DFT results

Task: estimate the HSE06@PBE result for In4GaP5 [Imm2] (uniaxial strain ∥ [001]: -3.6%, transverse dimensions constant).
Answer: calculated Eg 1.6 eV
Experimentally, unstrained Ga0.2In0.8P (alloy, F-43m) has a band gap of 1.54 eV (single crystal, 300 K, direct, absorption).

Task: estimate the DFT-PBEsol result for La2MnAlO6 [C2/m].
Answer: mean atomic volume 11 Å^3/atom

Task: estimate the optB86b-vdW result for GeIn3SbS7 [P3m1] (remark: doubtful: the gap is so narrow that the bands may be inverted).
Answer: electron band mass 0.47 m₀

Task: estimate the MS2 result for zinc blende ZnS (uniaxially strained by +1.5% along [111]).
Answer: energy relative to the unstrained structure 1.527 meV per atom and uniaxial normal stress (compression negative) 1.781 GPa

Task: estimate the SevenNet-0 (machine-learned potential) result for NiZnTi2O6 [R3] (uniaxially strained by -2% along [1-100]).
Answer: mean atomic volume 10 Å^3/atom

Task: estimate the DFT (LDA) result for CuGaAsCl [R3m].
Answer: heat of formation -0.2 eV per atom

Q: What does SevenNet-0 (machine-learned potential) give for LaNiCdSi [Cmmm]?
A: The heat of formation is -0.5 eV per atom.

Task: estimate the DFT-PBEsol result for MgFeO2 [P4/mmm].
Answer: net magnetization 0.8 Bohr magnetons per atom

Q: What does DFT-r2SCAN give for Rb2KBiF6 [Fm-3m]?
A: The calculated Eg is 5.3 eV.

Task: estimate the DFT-PBEsol result for Mo5B2Si [I4/mcm].
Answer: mean atomic volume 12 Å^3/atom
In experiments on it, the volume is 12.46 Å³/atom (diffraction).

Task: estimate the HSE06@PBE result for GeSi3 [C2/m] (at 2 GPa).
Answer: calculated Eg 1.0 eV

Task: estimate the PBE+D3(BJ) result for WVS4 [P-6m2] (biaxially strained by -3% in the (0001) plane).
Answer: perpendicular strain ε⊥ along the (0001) normal 0.978 %

Task: estimate the revPBE result for Ga5AlAs6 [Cm].
Answer: electron band mass 0.02 m₀

Q: What does DFT-PBEsol give for fcc Co (opposite spins on successive (111) layers)?
A: The electronic density of states near the Fermi level (within about 0.4 eV) is 2.166 states/eV per atom and the maximum local spin moment is 0.000 μB.
Measurements on Co (cubic close-packed (fcc), nanocrystalline, Fm-3m) find an ordered moment of 1.8 μB (film, 21.6 nm, for Co, 300 K, SQUID magnetometry).

Q: What does DFT-PBEsol give for Sc3InN4 [I4/mmm]?
A: The electron band mass is 0.27 m₀.

Task: estimate the DFT-PBEsol result for α-NiS [P63/mmc] (biaxially strained by -1.2% in the (0001) plane).
Answer: unit-cell parameter a 3.365 Å, cell length c 5.138 Å, calculated density 5.983 g/cm3, average nearest-neighbour interatomic distance 2.329 Å, shortest Ni nearest-neighbour distance 2.329 Å and distance from Ni to its farthest first-shell neighbor 2.569 Å
Measurements on unstrained NiS (NiAs type, P63/mmc) find a density of 5.5 g/cm³. Measurements on unstrained NiS (α, NiAs type, P63/mmc) find a = 3.439, c = 5.351 Å (298 K).